Q: What does PET-OMat-S (machine-learned potential) give for Al3PAsSb (Cm)?
A: The volume is 24.6 Å³/atom.

Task: estimate the revTPSS result for RhAl3 (Pm-3m) (-2% axial strain in the [111] direction).
Answer: volume 14.1 Å³/atom

Q: What does PET-OMat-S (machine-learned potential) give for ferric titanate (Cmc2_1) (+1.5% axial strain in the [100] direction)?
A: The volume is 11.8 Å³/atom.
Experiment gives unstrained Fe2TiO5 (C2/c) a volume of 10.43 Å³/atom (diffraction).

Q: What does PBEsol give for LaIr3Si2 (P6/mmm)?
A: The volume is 16.6 Å³/atom.

Task: estimate the PBE result for BaHgGeSe4 (Ama2).
Answer: volume 31.5 Å³/atom
When BaHgGeSe4 (Ama2) is measured, the volume is 29.65 Å³/atom (153 K, diffraction).

Task: estimate the r²SCAN+rVV10 result for rock-salt PbSe (Fm-3m) (started as rocksalt).
Answer: volume 28.9 Å³/atom
In the lab, it shows a volume of 28.71 Å³/atom (diffraction).

Task: estimate the LDA result for Ca4Mg7Zn (Amm2) (biaxially strained by -1% in the (001) plane).
Answer: volume 24.6 Å³/atom

Task: estimate the PET-MAD-S 1.6 (machine-learned potential) result for Ag2NiSn (F-43m) (-0.5% axial strain in the [001] direction).
Answer: volume 16.4 Å³/atom

Task: estimate the r2SCAN result for rutile tungsten dioxide (P4_2/mnm).
Answer: volume 11.1 Å³/atom
Experiment gives WO2 (P21/c) a volume of 11.09 Å³/atom (diffraction).

Task: estimate the GFN1-xTB (tight binding) result for 2H-gallium(III) phosphide (biaxially strained by -2% in the (10-10) plane).
Answer: volume 21.9 Å³/atom
As measured, unstrained GaP (F-43m) has a volume of 20.24 Å³/atom (diffraction).

Task: estimate the PBEsol result for Cs2TaCl6 (Fm-3m).
Answer: volume 29.6 Å³/atom
When Cs2TaCl6 (Fm-3m) is measured, the volume is 30.10 Å³/atom (200 K, diffraction).

Task: estimate the LDA result for Sn2GeSi5 (Pm) (biaxially strained by +1.5% in the (100) plane).
Answer: volume 23.7 Å³/atom

Task: estimate the revTPSS result for tetragonal perovskite lead titanium oxide.
Answer: volume 12.4 Å³/atom
When it is measured, the volume is 12.68 Å³/atom (298 K, diffraction).

Task: estimate the PBE+D3(BJ) result for NbWS3Se (P3m1).
Answer: volume 18.6 Å³/atom

Q: What does PBEsol+SOC give for ThSn (Pm-3m)?
A: The volume is 27.9 Å³/atom.

Q: What does MACE-MPA-0+D3(BJ) (machine-learned potential) give for MgGeN2 (R3m) (-1.6% biaxial strain in the (0001) plane)?
A: The volume is 11.9 Å³/atom.